{"formula": "NiAs-type SnCu", "sg": "P6₃/mmc, no. 194", "case": "+2.4% biaxial strain in the (10-10) plane", "xc": "PET-OMAD-S (machine-learned potential)", "E_strain [meV per atom]": 7.645, "mean biaxial stress (tension positive) [GPa]": 2.750}
{"formula": "K₂PtP₂", "sg": "Cmcm, no. 63", "xc": "LDA", "E_form [eV atom⁻¹]": -0.55}
{"formula": "Te₃Se₅O₁₈", "sg": "R3, no. 146", "xc": "rVV10", "atomic volume [Å³ per atom]": 13.5}
{"formula": "LaYSbTe", "sg": "R3m, no. 160", "xc": "PBEsol", "elastic stiffness c13 [GPa]": 50.39, "elastic stiffness c33 [GPa]": 85.86, "elastic stiffness c44 [GPa]": 54.04, "intraband plasma frequency ωp (isotropic average) [eV]": 4.115, "free-carrier plasma energy in the ab plane [eV]": 4.048, "free-carrier plasma energy in the c direction [eV]": 4.247}
{"formula": "KNaCu2Se2", "sg": "P-3m1", "xc": "PET-OMAD-S+D3(BJ) (machine-learned potential)", "arithmetic mean of the Voigt and Reuss shear moduli [GPa]": 29.19, "E_Hill [GPa]": 72.63, "elastic stiffness c11 [GPa]": 134.3, "elastic stiffness c12 [GPa]": 53.24, "elastic stiffness c13 [GPa]": 22.10, "elastic stiffness c33 [GPa]": 43.07}
{"formula": "Ti3Ir2Ga3", "sg": "P-62m", "xc": "r2SCAN", "D(E) averaged from about 0.2 eV below to about 0.2 eV above EF [states/eV per atom]": 0.321}
{"formula": "SnPbSi₂S₆", "sg": "P312, no. 149", "xc": "rVV10", "arithmetic mean of the Voigt and Reuss shear moduli [GPa]": 9.39, "E_Hill [GPa]": 25.47, "elastic stiffness c11 [GPa]": 89.16, "elastic stiffness c12 [GPa]": 34.19, "elastic stiffness c13 [GPa]": 5.78}
{"formula": "Sr3Zn3BiAs2H3", "sg": "R3", "xc": "r2SCAN", "electron band mass [m_e]": 0.13}
{"formula": "Ca₃BeN₂O", "sg": "P4/mmm, no. 123", "xc": "HSE06", "electron band mass [m_e]": 0.37}
{"formula": "MnPdNi₂", "sg": "P4/mmm, no. 123", "xc": "PBEsol", "frequency of the lowest Γ-point optical mode (negative values denote imaginary frequencies) [cm⁻¹]": 172.6}
{"formula": "BaPbHf₂O₆", "sg": "Cm, no. 8", "xc": "LDA", "remark": "doubtful", "harmonic mean of the directional hole effective masses [m_e]": 3.974}
{"formula": "Rb₂Ga₂SiGe", "sg": "P-6m2, no. 187", "xc": "HSE06", "atomic volume [Å³ per atom]": 29.9}
{"formula": "TiReS₃Se", "sg": "P3m1, no. 156", "xc": "rVV10", "E_form [eV atom⁻¹]": -0.78}
{"formula": "LiY₂AuO₂Te₂", "sg": "P-4m2, no. 115", "case": "+2.4% uniaxial strain along [100], other dimensions held", "xc": "PBEsol", "calculated band gap Eg [eV]": 0.59}
{"formula": "cesium nitrate", "sg": "Pmmn, no. 59", "case": "+1% biaxial strain in the (100) plane", "expt.": "unstrained CsNO3 (P31): volume = 18.00 Å³/atom (diffraction)", "xc": "PET-MAD-S 1.6 (machine-learned potential)", "atomic volume [Å³ per atom]": 17.8}
{"formula": "KVCl₃", "sg": "P6₃/mmc, no. 194", "xc": "r2SCAN", "remark": "not the ground state", "largest atomic spin magnetic moment [μ_B]": 2.607}